## tetragonal Ag<sub>2</sub>AsLiO<sub>4</sub> (I-42m)
SevenNet-l3i5 (machine-learned potential) results
mean atomic volume: 13.9 Å³ per atom

## rhombohedral CHf<sub>2</sub>N (R-3m), +1% biaxial strain in the (11-20) plane
DFT (r2SCAN) results
mean atomic volume: 12.2 Å³ per atom

## Ho3Ni11C4 (P6/mmm)
DFT (PBE) results
mean atomic volume: 11.6 Å³ per atom

## 2H-AlCuO<sub>2</sub> (P6<sub>3</sub>/mmc)
PBEsol+U results
mean atomic volume: 9.9 Å³ per atom
experiment: volume = 9.99 Å³/atom (diffraction)

## orthorhombic Ca<sub>3</sub>PSb (Pmm2), -2.25% biaxial strain in the (010) plane
PET-MAD-S 1.6 (machine-learned potential) results
mean atomic volume: 33.4 Å³ per atom

## CaCu5-type LaCo5 (P6/mmm)
SevenNet-0 (machine-learned potential) results
mean atomic volume: 14.5 Å³ per atom
experiment: volume = 14.96 Å³/atom (diffraction)

## cubic Ir<sub>2</sub>La (Fd-3m), -4.5% biaxial strain in the (001) plane
PET-OMAD-S (machine-learned potential) results
mean atomic volume: 18.1 Å³ per atom
experiment: unstrained Ir2La (Fd-3m): volume = 18.92 Å³/atom (diffraction)

## tetragonal ordered W<sub>0.75</sub>Mo<sub>0.25</sub>O<sub>3</sub> (I4mm)
SevenNet-l3i5 (machine-learned potential) results
mean atomic volume: 14.5 Å³ per atom

## In2Ga2AlP5 (R3m)
SCAN results
mean atomic volume: 22.3 Å³ per atom

## orthorhombic ordered Ga<sub>0.75</sub>Al<sub>0.25</sub>N (Pmc2<sub>1</sub>), +3% uniaxial strain along [100]
GFN1-xTB (tight binding) results
mean atomic volume: 13.0 Å³ per atom

## rhombohedral AsClGeYb (R3m)
rev-vdW-DF2 results
mean atomic volume: 25.2 Å³ per atom

## Ag
PW91 results
mean atomic volume: 17.7 Å³ per atom
experiment: volume = 16.87 Å³/atom (diffraction)

## orthorhombic C<sub>3</sub>Ta<sub>2</sub>V (Immm), -1.2% biaxial strain in the (100) plane
DFT (PBEsol) results
mean atomic volume: 10.2 Å³ per atom

## monoclinic ordered PbSe<sub>0.4</sub>Te<sub>0.6</sub> (C2/m), -0.5% biaxial strain in the (001) plane
MACE-MPA-0 (machine-learned potential) results
mean atomic volume: 33.2 Å³ per atom

## TaHf2NbSi4 (Pmmm)
PET-MAD-S 1.6 (machine-learned potential) results
mean atomic volume: 16.6 Å³ per atom

## rhombohedral LiO<sub>3</sub>Ta (R-3c)
DFT (PBE) results
mean atomic volume: 10.9 Å³ per atom
experiment: LiO3Ta (R3c): volume = 10.56 Å³/atom (diffraction)

## rhombohedral BiLi<sub>2</sub>NbO<sub>6</sub> (R-3), at 2 GPa
DFT (PBE) results
mean atomic volume: 11.4 Å³ per atom

## theta-NTa (P-6m2), -2.4% biaxial strain in the (0001) plane
MACE-MPA-0 (machine-learned potential) results
mean atomic volume: 10.5 Å³ per atom
experiment: unstrained NTa (P-6m2): volume = 10.78 Å³/atom (diffraction)

## rhombohedral Ir<sub>6</sub>Pt (R-3m), +1% uniaxial strain along [0001]
PET-OMat-S (machine-learned potential) results
mean atomic volume: 14.7 Å³ per atom

## orthorhombic ClKO<sub>3</sub> (Pnma)
DFT (PBE) results
mean atomic volume: 18.7 Å³ per atom
experiment: volume = 17.35 Å³/atom (296 K, diffraction)

## rhombohedral CoMn (R-3m)
DFT (PBEsol) results
remark: doubtful
mean atomic volume: 10.1 Å³ per atom

## monoclinic BiCu<sub>4</sub>LiO<sub>4</sub> (C2), -0.5% biaxial strain in the (001) plane
MACE-MPA-0 (machine-learned potential) results
mean atomic volume: 14.1 Å³ per atom

## Pt (Fm-3m), at 16 GPa
LAK results
mean atomic volume: 15.1 Å³ per atom
experiment: Pt (Fm-3m) at ambient pressure: volume = 15.08 Å³/atom (diffraction)

## t-O<sub>2</sub>Zr, at 7.5 GPa
DFT (r2SCAN) results
mean atomic volume: 10.9 Å³ per atom
experiment: O2Zr (P42/nmc) at ambient pressure: volume = 11.13 Å³/atom (diffraction)

## tetragonal ordered W<sub>0.5</sub>Mo<sub>0.5</sub>O<sub>3</sub> (P4/mmm)
DFT (PBE) results
mean atomic volume: 13.9 Å³ per atom

## cubic AlFeNiRu (F-43m), -1.6% uniaxial strain along [111]
DFT (PBE) results
mean atomic volume: 12.6 Å³ per atom

## Li2VNbO6 (R-3)
SevenNet-l3i5 (machine-learned potential) results
mean atomic volume: 10.3 Å³ per atom

## orthorhombic NbO<sub>8</sub>V<sub>3</sub> (C222)
SevenNet-l3i5 (machine-learned potential) results
mean atomic volume: 12.2 Å³ per atom

## 2H-Si<sub>0.5</sub>Ge<sub>0.5</sub>, -3.6% uniaxial strain along [0001]
DFT (r2SCAN) results
mean atomic volume: 20.7 Å³ per atom

## Ni3Cu (Cmmm)
DFT (PBEsol) results
mean atomic volume: 10.6 Å³ per atom

## CaGeCS (Pmm2)
rev-vdW-DF2 results
mean atomic volume: 19.8 Å³ per atom

## monoclinic MoNbS<sub>4</sub> (P2/m)
PBE+D3(BJ) results
mean atomic volume: 17.9 Å³ per atom